DFT results

InLaF$_{6}$ in #225, -1% biaxial strain in the (001) plane by r2SCAN => ρ 3.633 g cm⁻³, avg. NN distance r$_{NN}$ 2.094 angstrom, shortest F–neighbor distance in the first coordination shell 2.058 angstrom, distance from fluorine to the furthest atom in its first coordination sphere 2.336 angstrom, (001) out-of-plane strain 0.191 %
TaCsOI$_{3}$Br in #1 by rVV10 => ρ 5.608 g cm⁻³, avg. NN distance r$_{NN}$ 2.618 angstrom, cell parameter a 3.983 angstrom, b 7.319 angstrom, c-axis length 8.896 angstrom, average distance from the I site to its first coordination shell 2.813 angstrom
GaZn$_{2}$BaSi in #107 by PBEsol => ρ 5.974 g cm⁻³, avg. NN distance r$_{NN}$ 2.717 angstrom, cell parameter a 4.392 angstrom, c-axis length 10.54 angstrom, average distance from the Ba site to its 16 nearest neighbors 3.394 angstrom
Ba2AuO4 in I4/mmm by r2SCAN => ρ 7.761 g cm⁻³, avg. NN distance r$_{NN}$ 2.221 angstrom, cell parameter a 4.195 angstrom, c-axis length 13.02 angstrom, average distance from the Au site to its 6 nearest neighbors 2.079 angstrom
InY$_{3}$C in #221 by PBEsol => ρ 5.675 g cm⁻³, avg. NN distance r$_{NN}$ 2.634 angstrom, cell parameter a 4.865 angstrom, average distance from the In site to its 12 nearest neighbors 3.440 angstrom [expt.: a = 4.902 Å (single crystal, single-crystal diffraction)]
CdCsP in #129 by r2SCAN => ρ 5.086 g cm⁻³, avg. NN distance r$_{NN}$ 3.013 angstrom, cell parameter a 4.560 angstrom, c-axis length 8.676 angstrom, average distance from the P site to its 4 nearest neighbors 2.736 angstrom
In$_{3}$Ga$_{2}$P$_{3}$Bi$_{2}$ in #160 by PBEsol => ρ 6.109 g cm⁻³, avg. NN distance r$_{NN}$ 2.583 angstrom, cell parameter a 3.902 angstrom, c-axis length 61.53 angstrom, average distance from the Bi site to its 4 nearest neighbors 3.130 angstrom
InAlAu$_{2}$Pd$_{8}$ in #2 by r2SCAN => ρ 12.33 g cm⁻³, avg. NN distance r$_{NN}$ 2.734 angstrom, cell parameter a 4.835 angstrom, b 6.361 angstrom, c-axis length 6.913 angstrom, average distance d$_{avg}$ from In to the 12 nearest atoms 2.815 angstrom
InAl$_{3}$P$_{2}$AsSb in #1 by HSE06 => ρ 3.888 g cm⁻³, avg. NN distance r$_{NN}$ 2.444 angstrom, cell parameter a 5.799 angstrom, b 5.803 angstrom, c-axis length 7.047 angstrom, average distance d$_{avg}$ from In to the 4 nearest atoms 2.630 angstrom
Cs2PdTe2 in Immm by HSE06 => ρ 5.333 g cm⁻³, avg. NN distance r$_{NN}$ 3.142 angstrom, cell parameter a 4.097 angstrom, b 8.416 angstrom, c-axis length 11.33 angstrom, average distance from the Te site to its 2 nearest neighbors 2.666 angstrom
SnPb$_{4}$STe$_{4}$ in #166 by PBEsol => ρ 7.916 g cm⁻³, avg. NN distance r$_{NN}$ 3.121 angstrom, cell parameter a 4.456 angstrom, c-axis length 54.54 angstrom, average distance from the Sn site to its 6 nearest neighbors 3.139 angstrom
AgNb$_{5}$ in #123 by r2SCAN => ρ 8.800 g cm⁻³, avg. NN distance r$_{NN}$ 2.826 angstrom, cell parameter a 3.359 angstrom, c-axis length 9.575 angstrom, average distance from the Ag site to its 14 nearest neighbors 3.074 angstrom